When calcite-type nickel carbonate (temperature: 300) is calculated with hybrid DFT (HSE06) (remark: without scattering by spins), the κL along the highest-κL direction (BTE, HSE06, 300 K) is 11.95 W/(m·K), the average lattice thermal conductivity without isotope scattering at 300 K from the Boltzmann transport equation using HSE06 is 12.23 W/(m·K), the κph(300 K) along a from HSE06 Boltzmann transport calculations is 11.95 W/(m·K), the phononic thermal conductivity κph parallel to the crystallographic b axis at 300 K from the BTE at the HSE06 level is 11.95 W/(m·K) and the lattice thermal conductivity along the c axis at 300 K (BTE, HSE06) is 11.92 W/(m·K).

When gray arsenic is calculated with r²SCAN+rVV10, the volume is 21.9 A^3/atom. Experimentally, it has a volume of 21.33 Å³/atom (78 K, diffraction).

When NaGe3P3 in Pmc2_1 (temperature: 300) is calculated with Boltzmann equation in the hybrid HSE06, the average lattice thermal conductivity at 300 K from the Boltzmann transport equation (HSE06) is 3.78 W/(m·K), the κL along the lowest-κ direction at 300 K (HSE06, BTE) is 0.69 W/(m·K), the lattice thermal conductivity anisotropy ratio κ_max/κ_min at 300 K (BTE, HSE06) is 12.69, the HSE06-BTE average phonon linewidth normalized by frequency at 300 K is 1.26 % and the off-diagonal fraction κOD/κL at 300 K from phonon Boltzmann transport at the HSE06 level is 2.58 %.

When SrCaPb2O6 in Pmc2_1 (wavelength: 248, thickness: 2000, diameter: 50, bias: 3, gap: HSE06, bands: semilocal) is calculated with HSE06, with r²SCAN's spin-orbit correction, the computed band gap energy Eg of the photodiode material is 1.53 eV.

When CuCdAlTe3 in C222_1 is calculated with hybrid DFT (HSE06), the computed band gap is 1.89 eV.

When MgAl2SiN4 in Pmn2_1 is calculated with r²SCAN+rVV10, the shear modulus is 122 GPa and the Young's modulus E is 305 GPa.

When Li2CuW2O8 in P-1 is calculated with r²SCAN+U, the bulk modulus is 92 GPa.

We ran DFT-PBEsol on the (201) face of Sc2AgSi2 in P4/mbm and found that its surface energy per unit area is 1.41 J/m².

We ran DFT (r2SCAN) on RuIr2Te6 in C2/m and found that its absorption length at 30.4 nm (TDDFT) is 21.9 nm, its absorption length at 58.4 nm (TDDFT) is 15.9 nm, its TDDFT reflectance at 30.4 nm is 0.43 % and its TDDFT reflectance at 58.4 nm is 12.01 %.

When FeGeSi30 in P1 is calculated with DFT (r2SCAN), the crystal density is 2.51 g/cc, the energy above the convex hull of competing phases is 107 meV per atom and the E_coh is 4.56 eV atom⁻¹.

We ran r²SCAN+DMFT at 600 K with J = 1.1 eV and a fixed double counting on Zr2Fe7 in C2/m (j: 1.1, double counting: fixed, bands: r2scan, kelvin: 600) and found that its relative change in resistivity for a tenfold reduction in the assumed scattering rate is 3 %, its paramagnetic PF (DMFT, 600 K) is 0.2 μW/(cm K²) and its electronic contribution to the thermal conductivity of the paramagnetic phase at 600 K (DMFT) is 12.0 W/(m·K).

We ran r²SCAN+rVV10 on ZnIn2Te4 in I-4 and found that its DOS effective mass of electrons mde is 0.15 mₑ, its hole DOS mass is 1.29 mₑ, its minimum energy separation to the next conduction band for states near the CBM is 0.31 eV, its electron effective mass in the lightest direction is 0.14 mₑ, its heaviest principal electron mass is 0.21 mₑ and its splitting between the spin-up and spin-down conduction band minima is 0.00 eV.

We ran r²SCAN+rVV10 on the (021) surface of CaAuIn2 in Cmcm and found that its work function φ is 3.61 eV.

We ran DFT (r2SCAN) on Cu6InO8 in Fm-3m and found that its shear modulus is 41 GPa and its Young's modulus E is 114 GPa.

When ScIn3S6 in R3 is calculated with DFT (r2SCAN), the enthalpy of formation is -1.09 eV atom⁻¹.

We ran DFT-PBEsol on the (010) face of perovskite CaNbO3 and found that its surface energy per unit area is 1.27 J/m².

When triiron silicide (Fe3Si) in Pm-3n is calculated with DFT (r2SCAN), the net spin moment is 1.90 Bohr magnetons per atom. Experiment gives Fe3Si (Fm-3m) a saturation moment per atom of 1.2 μB (saturation magnetization).

We ran r²SCAN+rVV10 on Sr2Al2O5 in Ima2 and found that its net spin moment is 0.00 Bohr magnetons per atom.

We ran r²SCAN with independent particles and HSE06's gap on Pb2Ti3O8 in C2/m and found that its Abbe number (νd) is 18.4, its spread in the absorption edge across light polarizations is 0.20 eV, its independent-particle electronic dielectric constant is 5.06, its maximum theoretical power conversion efficiency (PCE) of a solar absorber layer 500 nm thick is 0.5 % and its α(589 nm) is 0.00 per μm.

When Sc3Ti5N8 in R-3m (spin-orbit: if heavy) is calculated with DFT (r2SCAN), the electrical resistivity of a square nanowire 8 nm wide at 300 K (r2SCAN, with any SOC correction) is 36.1 μΩ cm.

When lithium yttrium orthoborate (Li6Y(BO3)3) in P2_1/c is calculated with DFT (r2SCAN), the bulk modulus is 84 GPa.

We ran r²SCAN+U on cobalt tantalate (CoTa2O6) in P4_2/mnm and found that its net spin moment is 0.00 Bohr magnetons per atom.

We ran r²SCAN, intrinsic part, bands filled at 300 K on TaBSe in P-3m1 and found that its spin Hall conductivity (r2SCAN) is -249 ħ/e S/cm and its unconventional spin Hall conductivity (r²SCAN, spin polarisation along the spin flow) is 367 ħ/e S/cm.

We ran DFT (r2SCAN) on γ′-Ni3Ga and found that its volume is 11.1 A^3/atom.